First-principles data

| Formula | Space group | Functional | Remark | Result | observed |
|---|---|---|---|---|---|
| Er₂Ni₂₁B₆ | Fm3̄m | r2SCAN meta-GGA | metallic, and in good metals electrons carry most of the heat | K/G 2.58; longitudinal wave speed cL 6.03 km s⁻¹; transverse speed of sound 3.05 km s⁻¹; mean acoustic wave velocity 3.42 km s⁻¹; Debye temperature θD 470 K; minimum lattice contribution to the thermal conductivity 1.4 W/m-K | - |
| Mg₂Mn₂Ta₂O₉ | P3̄c1 | r2SCAN+U | - | elastic stiffness C11 276 GPa; elastic stiffness C12 126 GPa; elastic stiffness C13 97.8 GPa; elastic stiffness C33 262 GPa; elastic stiffness C44 58.0 GPa; elastic stiffness C14 -11.6 GPa | - |
| RuIrGaAl | Pmmm | r2SCAN meta-GGA | - | N(EF) with SOC 0.33 per eV per atom | - |
| MgNiCu | Imma | r2SCAN meta-GGA | - | Fermi-level density of states 0.53 per eV per atom | - |
| NH₄PdCl₃ | P4̄m2 | r2SCAN meta-GGA | - | DOS effective mass md* of the conduction band 1.4 m₀; CB effective density of states at 300 K 4.2e+19 per cm³; separation between the lowest conduction band and the next one of the same spin 1.71 eV; mh* 0.27 m₀; mh* (DOS) 1.7 m₀; VB effective density of states at 300 K 5.4e+19 per cm³ | - |
| FePt5Sb | P4/mmm | r2SCAN meta-GGA | - | largest on-site spin moment (sphere-integrated) 3.62 μ_B | - |
| Mg₂Cu₂Zn | Immm | r2SCAN meta-GGA | - | unscreened plasma frequency 7.62 eV; Fermi velocity vF (rms) 10.3 ×10⁵ m/s; product of electrical resistivity ρ and carrier mean free path λ 9.23 ×10⁻¹⁶ Ω m²; min. plasma freq. 6.03 eV; maximum plasma frequency 9.08 eV; resistivity–mean free path product along the best axis 6.79 ×10⁻¹⁶ Ω m² | - |
| Mg₃Ir₄Ga₄ | Immm | r2SCAN meta-GGA | - | imaginary part of the interband dielectric function at 3 eV 13; imaginary part of the interband dielectric function at 5 eV 7.5 | - |
| ScMoAl | Imma | r2SCAN meta-GGA | - | Re(ε) at 633 nm -3.0; ε2 at 633 nm 23 | - |
| MnPtAuZn | P4mm | r2SCAN meta-GGA | - | electric field gradient Vzz at Mn -0.95 ×10²¹ V/m²; electric field gradient asymmetry η at the manganese nucleus 0.00; size of the Mn NMR quadrupolar coupling CQ 7.57 MHz; highest nuclear quadrupole resonance frequency of manganese 2.27 MHz; electric field gradient Vzz at Zn -1.24 ×10²¹ V/m²; electric field gradient asymmetry η at the zinc nucleus 0.00 | - |
| Mn₆AlSi | P4/mmm | r2SCAN meta-GGA | - | orbital-resolved DOS at EF for Mn 3d (eV⁻¹ per Mn atom) 0.62; orbital-resolved DOS at EF for Al 3p (eV⁻¹ per Al atom) 0.17; orbital-resolved DOS at EF for Si 3p (eV⁻¹ per Si atom) 0.097 | - |
| C₁₆H₂₀Cl₂N₄O₄ | C2 | HSE06 hybrid DFT | - | calculated VBM–CBM gap 4.51 eV | - |
| Rb₂NaEuF₆ | I4/m | r2SCAN meta-GGA | - | number of 4p electrons per rubidium atom in filled states 5.9; centre of gravity of the occupied Rb 4p states with respect to the top of the valence band -8.87 eV; number of 5d electrons per europium atom in filled states 1.1; centre of gravity of the occupied Eu 5d states with respect to the top of the valence band -3.25 eV; number of 4f electrons per europium atom in filled states 6.1; centre of gravity of the occupied Eu 4f states with respect to the top of the valence band -0.70 eV | - |
| CaBe2Ge2-type UCo₂P₂ | - | r2SCAN meta-GGA | - | orbital-resolved DOS at EF for U 6d (eV⁻¹ per U atom) 0.24; orbital-resolved DOS at EF for U 5f (eV⁻¹ per U atom) 0.93; orbital-resolved DOS at EF for Co 3d (eV⁻¹ per Co atom) 0.30; orbital-resolved DOS at EF for P 3p (eV⁻¹ per P atom) 0.12 | - |
| Ba2SrCa3 | Cmmm | r2SCAN meta-GGA | - | elastic stiffness C44 12.4 GPa; elastic stiffness C55 10.9 GPa; elastic stiffness C66 10.6 GPa | - |
| BiMg₂CrO₆ | Cmcm | r2SCAN+U | - | DOS effective mass md* of the conduction band 1.8 m₀; CB effective density of states at 300 K 6e+19 per cm³; separation between the lowest conduction band and the next one of the same spin 0.22 eV; energy separation to the opposite-spin conduction band minimum 0.90 eV; mh* 3.0 m₀; mh* (DOS) 2.3 m₀ | - |
| Mg30CdZnO32 | P4/mmm | r2SCAN meta-GGA | - | splitting of the top two valence bands 0.10 eV | - |
| Rb₂SrPbCl₆ | P2₁/c | r2SCAN+rVV10 shifted to the HSE06 gap | - | long-wavelength index of refraction 1.72; electronic part of the relative permittivity (εel) 2.97; index of refraction at 589 nm 1.76; zero-frequency electronic birefringence Δn(0) 0.008; Δn(589 nm) 0.008; νd 31 | - |
| CaAg₂NpCl₈ | P2/m | r2SCAN+rVV10 | - | formation energy per atom -1.81 eV per atom | - |
| 4H-PbI2 | P63mc | r2SCAN+rVV10 | - | energy above the convex hull 0.0 meV/atom; atomization energy per atom 2.74 eV per atom; theoretical density 6.02 g/cc; formation energy with SOC -0.645 eV per atom | PbI2 (P-3m1): cohesive energy 1.97 eV per atom, formation enthalpy -175 kJ/mol; PbI2 (hexagonal, P-3m1): density 6160 kg/m³ (298 K) |
| Y7Ru2Bi2 | Imm2 | r2SCAN meta-GGA | - | d ln μ/d ln V of the magnetic moment μ 0.13; bulk modulus 66.4 GPa | - |
| MgCr₂Pt₉ | P4/mmm | r2SCAN meta-GGA | - | size of the spin moment per chromium atom with spin-orbit interaction included 3.11 μ_B | - |
| half-Heusler TiCoAs | F4̄3m | r2SCAN meta-GGA | - | pressure derivative of the band gap 9.8 meV/GPa; calculated change in band gap per unit volumetric strain -1.73 eV; calculated logarithmic volume derivative of the minimum direct bandgap -2.71 eV; bulk modulus 177 GPa | - |
| Rb₂TlMoCl₆ | P2₁/m | r2SCAN+U+rVV10 | - | energy above the convex hull 15 meV/atom; theoretical density 3.73 g/cc; formation energy with SOC -1.660 eV per atom | - |